Crystal  Symmetry  Case  Functional  Remark  Result  experiment
CdZnSeTe  Cc  (010) surface, 17.2 Å film  optB88-vdW  doubtful: it includes the strain energy of another functional's geometry  surface energy per unit area 0.43 J m⁻²  -
ordered Sr0.5Ca1.5Cd2P3  Cm  -  DFT (r2SCAN)  -  mean atomic volume 22.9 A^3/atom  -
Ti2NbCo3  Imma  neutral Ti_Nb, 24-atom cell, from the pure elements  DFT-PBEsol  -  defect formation energy -0.30 eV  -
Al2SnI6  R3  -  r²SCAN+D3(BJ)  -  formation energy per atom -0.84 eV atom⁻¹  -
Cu2CdSiS4  I-42m  Tl_Cd, 1 in 5  hybrid DFT (HSE06)  -  a-axis lattice constant 5.532 Å; lattice parameter c 10.28 Å; mean distance between the dopant and its 4 nearest neighbours 2.745 Å; ΔV/V (per-atom volumes) 1.216 %  -
(100)-oriented Zn2GaNO2 surface  Cmc2_1  9.6 Å film  HISS  -  ionization potential (IP) 6.74 eV  -
Mg2MnSe3  Imm2  -  optPBE-vdW  not the ground state; doubtful: it includes the strain energy of another functional's geometry  formation energy per atom -1.02 eV atom⁻¹  -
Ru3Cu2Al5  P2/m  -  DFT (r2SCAN)  -  density of states within about 0.4 eV of the Fermi energy 0.266 states/eV per atom  -
TiTaNbMo6  P312  -  TM  -  formation energy per atom -0.10 eV atom⁻¹  -
ordered W0.4Mo0.6S0.4Se1.6  Cm  free-standing 2D crystal, 2 layers  HSE06+D3(BJ)  -  calculated electronic band gap 1.70 eV  -
(010)-oriented cobalt arsenic sulfide surface  Pmn2_1  13.6 Å film  vdW-DF2  -  density of states within about 0.2 eV of the Fermi energy 0.210 states/eV per atom  -
MgCu2SiS2Se2  C2  N_S, 1 in 8  hybrid DFT (HSE06)  -  calculated largest energy gap near the Fermi level 1.881 eV; calculated energy separation between the highest filled and lowest empty states 0.000 eV  -
(100)-oriented TiNi2Si2 surface  P4/nmm  7.1 Å film  DFT (r2SCAN)  -  density of states within about 0.2 eV of the Fermi energy 0.630 states/eV per atom  -
LuPdAs  P31m  Ni substituting for Pd, 1 in 9  DFT (r2SCAN)  -  ΔE_sub 0.73 eV  -
post-perovskite magnesium metagermanate  Cmcm  -  rMS-RPBEl  -  calculated largest energy gap near the Fermi level 3.296 eV; calculated energy separation between the highest filled and lowest empty states 3.296 eV  MgGeO3 (Pbca): optical gap 5.68 eV (polycrystal, 295 K, diffuse reflectance)
Au4Ag2Cd3  C2/m  -  PET-OMAD-S (machine-learned potential)  -  VRH shear modulus G 25.82 GPa; Young's modulus (Voigt–Reuss–Hill average) 71.94 GPa; ω_max(Γ) of the simulation cell 146.4 cm⁻¹; Poisson's ratio νH in the Hill approximation 0.393; speed of sound (longitudinal, polycrystalline) 3.231 km s⁻¹; aggregate shear-wave velocity VS 1.357 km s⁻¹  -
Y2CoNiO6  R-3  -  AK13  -  largest local magnetic moment (spin contribution) 1.415 μ_B  -
ScAgSn2Se4  P2/m  Co_Ag, 1 in 4  hybrid DFT (HSE06)  doubtful: the cells may differ in a second way, such as a distortion that only some of them made, so their differences needn't come from the stated change  calculated largest energy gap near the Fermi level 0.757 eV; calculated energy separation between the highest filled and lowest empty states 0.757 eV  -
gamma-nickel(II) orthosilicate  -  Ag_Si, 1 in 4  DFT (r2SCAN)  -  ΔE_sub 9.20 eV  -
iron(II) pyrophosphate  -  (010) thin film, about 12 Å thick, with Sn for the outermost Fe  DFT-PBEsol  -  average nearest-neighbor distance 1.641 Å; thickness t measured between outermost atomic centres 11.53 Å; first-neighbor distance from a substitutional site to the film's host atoms 2.233 Å  -
In3Ga3Se8  R-3m  -  hybrid DFT (HSE06)  -  density of states within about 0.4 eV of the Fermi energy 0.242 states/eV per atom  -
alpha-tungsten monoboride  I4_1/amd  -  DFT (r2SCAN)  -  a-axis lattice constant 3.135 Å; lattice parameter c 16.88 Å; crystal density 15.59 g/cm³; average nearest-neighbor distance 2.105 Å; average distance between W and its 7 nearest neighbours 2.349 Å  a = 3.115, c = 16.93 Å (α, MoB type), density 16 g/cm³ (α, tetragonal, theoretical density)
(100)-oriented Au8InSn2 surface  C2/m  7.4 Å film  hybrid DFT (HSE06)  -  work function Φ 4.49 eV  -
(100)-oriented Ir8Co surface  I4/mmm  16.1 Å film  DFT-PBEsol  -  work function Φ 4.98 eV  -